Calculated properties

BaCuScSe3 (space group P21/m, monoclinic) was studied in HSEsol, where its volume equals 24.3 Å³ per atom. SrEuSi4 (space group I-4m2, tetragonal) was studied in r2SCAN, where its volume equals 21.8 Å³ per atom. ordered CoTe0.5Se0.5 (space group Pmmn, orthorhombic) was studied in r2SCAN+rVV10, where its volume equals 16.8 Å³ per atom. monoclinic CuF2 (space group P21/c) was studied in r2SCAN+D4, where its volume equals 11.4 Å³ per atom. Experimentally, it has a volume of 11.57 Å³/atom (diffraction). Within r2SCAN+U, Ag2MnPdF6 (space group P4/mmm) is found to have a volume of 14.5 Å³ per atom. Within r2SCAN+U, CsCo2F7 (space group Pmc21, orthorhombic) is found to have a volume of 14.9 Å³ per atom. GdOs2B2 (space group Fddd, orthorhombic) was studied in r2SCAN, where its volume equals 14.7 Å³ per atom. AgAuP2O6 (space group C2, monoclinic) was studied in PBE, where its volume equals 21.6 Å³ per atom. Within PBE, W3BP2 (space group Amm2) is found to have a volume of 13.3 Å³ per atom. Within r2SCAN+rVV10, BrF2 (space group P1, triclinic) is found to have a volume of 18.2 Å³ per atom. ordered YCuSe0.5S1.5 (space group P-1, triclinic) was studied in r2SCAN+D4, where its volume equals 18.9 Å³ per atom. Within PBE, Lu3AlO6 (space group Cmc21) is found to have a volume of 12.7 Å³ per atom. Within r2SCAN+U, Sr2Co2O5 (space group Cmmm) is found to have a volume of 12.6 Å³ per atom. In experiments on Sr2Co2O5 (Ima2), the volume is 13.36 Å³/atom (diffraction). Within r2SCAN, IrOF3 (space group Cc) is found to have a volume of 13.2 Å³ per atom. Y3Co4B4N3 (space group I4/mmm, tetragonal) was studied in PBE, where its volume equals 10.9 Å³ per atom. Within PBE, La4Pd3As4 (space group Imm2, orthorhombic) is found to have a volume of 24.2 Å³ per atom.